formula & symmetry & system & theory & volume [Å³/atom] & experiment \\
\hline
GaZnNO & Pca21, No. 29 & -1.5% strain applied along the [100] axis & r2SCAN & 11.6 & - \\
N2S7 & P-1, No. 2 & - & rev-vdW-DF2 & 20.7 & - \\
LiBi & R-3m & - & r2SCAN & 24.0 & - \\
rhombohedral chromium(III) selenide & - & (0001)-plane biaxial strain: -2% & PBEsol & 18.9 & unstrained Cr2Se3 (R-3): volume = 19.49 Å³/atom (diffraction) \\
MnAu2Ag6 & P-1 & - & SevenNet-l3i5 (machine-learned potential) & 17.8 & - \\
niobium nitride (NbN) & I41md, No. 109 & - & SevenNet-l3i5 (machine-learned potential) & 11.1 & NbN (Fm-3m): volume = 10.47 Å³/atom (diffraction) \\
ordered Ta0.25Nb0.75CoP & Pm, No. 6 & P = 6 GPa & r2SCAN & 12.3 & - \\
Ru5Nb2 & R-3m, No. 166 & - & r2SCAN & 14.8 & - \\
ordered NaHgAs0.5P0.5 & P-4m2, No. 115 & - & PBEsol & 22.3 & - \\
tetracyanoethylene (C6N4) & P21/c, No. 14 & - & HSE06+D3 & 15.8 & - \\
C5H8Cl8Ta2O5 & P21/c, No. 14 & - & r2SCAN+D3(BJ) & 15.8 & - \\
In2B4PSb5 & P3m1, No. 156 & - & r2SCAN & 22.2 & - \\
Cd3STe2 & Imm2 & - & SevenNet-l3i5 (machine-learned potential) & 32.7 & - \\
NbWMn4 & P-3m1 & +1% biaxial strain in the (0001) plane & PBEsol & 12.5 & - \\
zinc telluride (ZnTe) & P6422, No. 181 & (11-20)-plane biaxial strain: -1.2% & PBEsol & 24.8 & unstrained ZnTe (F-43m): volume = 28.22 Å³/atom (diffraction) \\
Sn2AuPd & P-3m1, No. 164 & P = 2 GPa & LDA & 20.0 & - \\
Cu7Al & P-6m2, No. 187 & - & PBEsol & 11.7 & - \\
VMoCr2N4 & P3m1, No. 156 & ordered P3m1 structure with 4% unlike-atom pairs & PBEsol & 8.5 & - \\
ordered Mg0.6Zn0.3Hg0.1S0.2Te0.8 & Cm, No. 8 & (100)-plane biaxial strain: +2% & PET-MAD-S 1.6+D3(BJ) (machine-learned potential) & 30.4 & - \\
Pt3Au2Ga2 & R-3m & - & r2SCAN & 16.5 & - \\
FeN3O3Br & P63mc, No. 186 & P = 3 GPa & r2SCAN+D3(BJ) & 14.9 & - \\
YGdO4 & Cm, No. 8 & - & MACE-MPA-0 (machine-learned potential) & 13.5 & - \\
RhOsLa2Si4 & Amm2, No. 38 & +1% strain applied along the [100] axis & PET-OMAD-S (machine-learned potential) & 18.6 & - \\
Ni3Co2Ru2 & Cmmm, No. 65 & - & r2SCAN & 11.8 & - \\